DFT results

* GdPd [Cmcm, No. 63]: LAK cell parameter a 3.818 Å, b 11.030 Å, unit-cell edge length c 4.627 Å [measured: a = 3.736, b = 10.55, c = 4.548 Å (diffraction, on the paper's own axes)]
* gamma-CuI [F-43m, No. 216]: B3LYP modulus of elasticity in shear (isotropic) 13.9 GPa, polycrystalline elastic modulus E 36.4 GPa, Poisson coefficient ν in the isotropic approximation 0.306, elastic tensor component C11 42.3 GPa, elastic tensor component C12 25.6 GPa, elastic tensor component C13 25.6 GPa [measured: C11 = 45.1 GPa (sphalerite), C12 = 30.7 GPa (sphalerite)]
* Zn3As2 [P4_2/nmc, No. 137]: PET-OMATPES (a learned potential that was trained on r2SCAN), at its own relaxed structure and not DFT's ΔH_f -0.23 eV/atom [measured: formation enthalpy = -136 kJ/mol]
* YFe3 [R-3m, No. 166]: r2SCAN+D4 cell parameter a 5.172 Å, unit-cell edge length c 24.308 Å [measured: a = 5.133, c = 24.6 Å (PuNi3 type)]
* cubic ZrW2O8 [P2_13, No. 198]: BEEF-vdW elastic tensor component C33 132 GPa, elastic tensor component C44 27.8 GPa, elastic tensor component C66 27.8 GPa [measured: C44 = 26.2 GPa (alpha, cubic, single crystal, 300 K, pulse-echo ultrasound)]
* perovskite BaZrS3: rVV10 cell parameter a 7.169 Å, b 10.069 Å, unit-cell edge length c 7.058 Å [measured: a = 7.06, b = 9.981, c = 7.025 Å (on the paper's own axes)]
* trippkeite CuAs2O4: PBE+D3 cell parameter a 8.698 Å, unit-cell edge length c 5.612 Å [measured: a = 8.59, c = 5.57 Å (trippkeite, single crystal, X-ray diffraction)]
* YCl3 [C2/m]: r2SCAN calculated band gap E_g 5.29 eV
* Bi7O5F11 [C2, No. 5]: BEEF-vdW (remark: it relaxed far from the starting structure) cell parameter a 13.758 Å, b 5.725 Å, unit-cell edge length c 9.401 Å, angle β between lattice vectors a and c 96.14 degrees [measured: a = 13.524, b = 5.529, c = 9.189 Å (293 K, powder X-ray diffraction, on the paper's own axes)]
* Ba3Dy2P4S16 [Pbcn, No. 60]: HSE06+D3 (remark: 4f levels left out) calculated smallest valence-to-conduction band separation at the same k-point 3.37 eV
* LiClO4 [Pnma]: PBE+D3 calculated smallest valence-to-conduction band separation at the same k-point 5.97 eV
* rocksalt CrN: r2SCANh elastic tensor component C33 634 GPa, elastic tensor component C44 176 GPa, elastic tensor component C66 176 GPa